According to MS1, W2MoB2 (P4/mbm) has a volume of 11 Å^3/atom. At the DFT-r2SCAN level, AuSn2 (R-3m) shows a volume of 25 Å^3/atom. Experiment gives AuSn2 (Pbca) a volume of 23.72 Å³/atom (diffraction).